InAl3Sb4 [Pmm2], +1.6% strain applied along the [100] axis / GGA-PBEsol / mean atomic volume: 30.6 Å^3/atom
quaternary Heusler MnCoNiSn, (001) biaxial strain, ε = +0.5% / HSE / mean atomic volume: 14.2 Å^3/atom
LiIr2 [Fd-3m] / r²SCAN / mean atomic volume: 16.0 Å^3/atom
K2NaCaF6 [Fm-3m], at p = 6 GPa / PET-MAD-S 1.6 (machine-learned potential) / mean atomic volume: 14.8 Å^3/atom
TaB [Cmcm], (001) biaxial strain, ε = -0.8% / HSE / mean atomic volume: 11.1 Å^3/atom [lab value: unstrained TaB (Cmcm): volume = 11.21 Å³/atom (diffraction)]
SnSi7 [Cm] / r²SCAN / mean atomic volume: 21.7 Å^3/atom
NiAgCu3 [Imm2], +1.5% biaxial strain in the (001) plane / GGA-PBEsol / mean atomic volume: 12.4 Å^3/atom
In3Ga2As2Sb3 [R3m] / GAM / mean atomic volume: 32.7 Å^3/atom
SrCaY2Au4Zn4 [C2/m], (001) biaxial strain, ε = +1.2% / r²SCAN / mean atomic volume: 22.5 Å^3/atom
AgAcPH [P4/nmm] / mBEEF / mean atomic volume: 18.9 Å^3/atom
Sn2S3 [C2/m] / r²SCAN+rVV10 / mean atomic volume: 23.2 Å^3/atom [lab value: Sn2S3 (Pnma): volume = 23.28 Å³/atom (diffraction)]
zinc-blende BeSe [F-43m] / AFQMC / mean atomic volume: 16.9 Å^3/atom
Sn2Ge3SiN8 [R3m], -0.75% uniaxial strain along [0001] / r²SCAN / mean atomic volume: 10.7 Å^3/atom
MgAl2S4 [P-42m] / MACE-MPA-0 (machine-learned potential) / mean atomic volume: 22.0 Å^3/atom [lab value: MgAl2S4 (Pnma): volume = 19.10 Å³/atom (diffraction)]
KNa2BiBr6 [R3], (0001) biaxial strain, ε = +0.8% / HSE / mean atomic volume: 35.0 Å^3/atom
RaSrBr4 [R-3m], (0001) biaxial strain, ε = +3% / GGA-PBEsol / mean atomic volume: 36.6 Å^3/atom
CaZn3O4 [Pm-3m] / DFT-LDA / mean atomic volume: 10.3 Å^3/atom
SnPbCd2SeTe3 [Pm] / SevenNet-0 (machine-learned potential) / mean atomic volume: 35.1 Å^3/atom
CaIn2TiO6 [R3], at p = 6 GPa / r²SCAN / mean atomic volume: 12.0 Å^3/atom
RbK2LuBr6 [R3] / vdW-DF2 / mean atomic volume: 40.5 Å^3/atom
KYIn2I3Cl3 [P1] / GGA-PBEsol / mean atomic volume: 36.5 Å^3/atom
CaHgO2 [P63/mmc] / LAK / mean atomic volume: 17.8 Å^3/atom
InGaSTe [P-3m1], (0001) biaxial strain, ε = -1% / r²SCAN+D3(BJ) / mean atomic volume: 27.7 Å^3/atom
Cr2FeAl [Pmmm], (001) biaxial strain, ε = +1.2% / GGA-PBEsol (remark: doubtful) / mean atomic volume: 11.7 Å^3/atom
Ti2NbMo3N6 [R3] / r²SCAN / mean atomic volume: 10.0 Å^3/atom
CaAl2Te4 [I422] / PET-OMAD-S (machine-learned potential) / mean atomic volume: 30.3 Å^3/atom
Te [P3121], -1% uniaxial strain along [0001] / PBEsol+D3 (remark: doubtful: it relaxed to a cell whose proportions differ from the given one's by over 8%) / mean atomic volume: 31.0 Å^3/atom [lab value: unstrained Te (P3121): volume = 33.94 Å³/atom (diffraction)]
BaIrRhO6 [P312], -1% strain applied along the [0001] axis / r²SCAN / mean atomic volume: 14.8 Å^3/atom
InGa2BP4 [Pm] / MACE-MPA-0 (machine-learned potential) / mean atomic volume: 19.8 Å^3/atom
LiBeBi [P63mc] / GGA-PBEsol / mean atomic volume: 18.0 Å^3/atom
Bi2S2BrI [Pmm2] / HSE06+D3 / mean atomic volume: 33.9 Å^3/atom
Ga2SbTe4 [I4/m] / GGA-PBEsol / mean atomic volume: 29.8 Å^3/atom